Calculated properties

orthorhombic CsBeBr3 (Cmc2_1, No. 36) by DSH → theoretical largest spacing between adjacent energy levels near the Fermi level 7.533 eV, theoretical E_LUMO − E_HOMO 7.533 eV
HfSnO4 (Pmmm) by DD-RSH-CAM → theoretical largest spacing between adjacent energy levels near the Fermi level 5.144 eV, theoretical E_LUMO − E_HOMO 5.144 eV
monoclinic Sr2UCu2S5 (C2/m, No. 12), neutral Cu vacancy, 30 atoms per supercell by CAM-B3LYP (remark: doubtful) → theoretical largest spacing between adjacent energy levels near the Fermi level 2.886 eV
NbVO5 (P4/nmm) by N12-SX → theoretical largest spacing between adjacent energy levels near the Fermi level 3.155 eV, theoretical E_LUMO − E_HOMO 3.155 eV
monoclinic VAl2Cl8 (C2/c, No. 15), neutral vanadium self-interstitial, 44 atoms per supercell by DFT (LDA) → theoretical largest spacing between adjacent energy levels near the Fermi level 0.536 eV, theoretical E_LUMO − E_HOMO 0.536 eV
trigonal HfZr2SnSe8 (P-3m1, No. 164), In at the Hf position, 1 out of 4 by DFT (r2SCAN) → theoretical largest spacing between adjacent energy levels near the Fermi level 0.427 eV, theoretical E_LUMO − E_HOMO 0.000 eV
HgRhF6 (R-3), neutral Rh interstitial, 32-atom cell by r2SCAN+rVV10 → theoretical largest spacing between adjacent energy levels near the Fermi level 1.239 eV, theoretical E_LUMO − E_HOMO 0.000 eV
pyrite-type stannic oxide, Te at the Sn position, 1 out of 8 by BEEF-vdW → theoretical largest spacing between adjacent energy levels near the Fermi level 1.684 eV, theoretical E_LUMO − E_HOMO 1.684 eV [observed: SnO2 (P42/mnm): band gap = 3.5 eV (n-type electrode)]
Ga3Al3P2As4 (Pmm2), Ge substituting for Ga (next to 3 As and 1 P), 1 in 6 by DFT-PBEsol → theoretical largest spacing between adjacent energy levels near the Fermi level 0.827 eV, theoretical E_LUMO − E_HOMO 0.000 eV
orthorhombic In2GaAl4P7 (Imm2, No. 44) by HSEsol → theoretical largest spacing between adjacent energy levels near the Fermi level 1.919 eV, theoretical E_LUMO − E_HOMO 1.919 eV
monoclinic ordered In0.5Al0.5N (Cm, No. 8) by hybrid DFT (HSE06) → theoretical largest spacing between adjacent energy levels near the Fermi level 2.453 eV, theoretical E_LUMO − E_HOMO 2.453 eV [observed: In0.5Al0.5N (alloy, wurtzite, P63mc): optical gap = 2.56 eV (film, sputtered on sapphire, degenerate n-type 10^20-10^21 cm-3, Burstein-Moss shifted)]
triclinic Zn5SSe3Te (P1, No. 1) by sX-LDA → theoretical largest spacing between adjacent energy levels near the Fermi level 1.738 eV, theoretical E_LUMO − E_HOMO 1.738 eV
rock-salt ZnO (Fm-3m), Se substituting for O, 1 in 27 by HSE12 → theoretical largest spacing between adjacent energy levels near the Fermi level 2.588 eV, theoretical E_LUMO − E_HOMO 2.588 eV [observed: undoped ZnO (phase not stated): band gap = 3.25 eV (host of activated phosphor)]
ilmenite-type ZnSiO3 (R-3), Mg substituting for Zn, 1 in 14 by DD-RSH-CAM → theoretical largest spacing between adjacent energy levels near the Fermi level 7.956 eV, theoretical E_LUMO − E_HOMO 7.956 eV
In8Te3Se4S (P3m1), neutral S-on-Te antisite (site 2 of 3), 48-atom cell by HISS+SOC → theoretical largest spacing between adjacent energy levels near the Fermi level 0.981 eV, theoretical E_LUMO − E_HOMO 0.981 eV
Ba2LaRuO6 (P-1), Cl substituting for O (site 1 of 3), 1 in 24 by hybrid DFT (HSE06) (remark: not the ground state; doubtful) → theoretical largest spacing between adjacent energy levels near the Fermi level 1.035 eV
MgHg3S3Se (R3m), neutral Mg-on-Hg antisite (next to 3 S and 1 Se), 32-atom cell by B3LYP → theoretical largest spacing between adjacent energy levels near the Fermi level 0.889 eV, theoretical E_LUMO − E_HOMO 0.889 eV
orthorhombic silicon dioxide (SiO2) (Ibam, No. 72), Se at the Si position (site 1 of 2), 1 out of 12 by hybrid DFT (HSE06) → theoretical largest spacing between adjacent energy levels near the Fermi level 5.010 eV, theoretical E_LUMO − E_HOMO 5.010 eV [observed: undoped SiO2 (phase not stated): band gap = 9.0 eV (300 K)]
monoclinic In4GaP2As3 (C2, No. 5) by hybrid DFT (HSE06) → theoretical largest spacing between adjacent energy levels near the Fermi level 0.910 eV, theoretical E_LUMO − E_HOMO 0.910 eV
monoclinic Cs7KCd4Pb4 (Cm, No. 8), middle one of the dopant pairs by DFT-PBEsol → theoretical largest spacing between adjacent energy levels near the Fermi level 0.207 eV, theoretical E_LUMO − E_HOMO 0.207 eV
3R-silver aluminum oxide, Y at the Ag position, 25% Y doping by DFT-PBEsol → theoretical largest spacing between adjacent energy levels near the Fermi level 1.284 eV, theoretical E_LUMO − E_HOMO 0.000 eV [observed: undoped AgAlO2 (R-3m): optical gap = 3.6 eV (powder, diffuse reflectance)]
triclinic Cd5Zn5S8Te2 (P1, No. 1), In at the Cd position (site 5 of 5), 1 out of 10 by DFT (r2SCAN) → theoretical largest spacing between adjacent energy levels near the Fermi level 0.827 eV, theoretical E_LUMO − E_HOMO 0.000 eV
ilmenite-type ZnTiO3 (R-3), Bi substituting for Zn, 1 in 8 by hybrid DFT (HSE06) → theoretical largest spacing between adjacent energy levels near the Fermi level 3.069 eV, theoretical E_LUMO − E_HOMO 0.690 eV, net magnetic moment of the simulation cell (spin only) 1 μB, largest atomic spin magnetic moment 0.627 μB [observed: undoped ZnTiO3 (R-3): band gap = 3.1 eV]
cubic ordered Sr0.25Ca0.75O (Pm-3m, No. 221) by hybrid DFT (HSE06) → theoretical largest spacing between adjacent energy levels near the Fermi level 5.022 eV, theoretical E_LUMO − E_HOMO 5.022 eV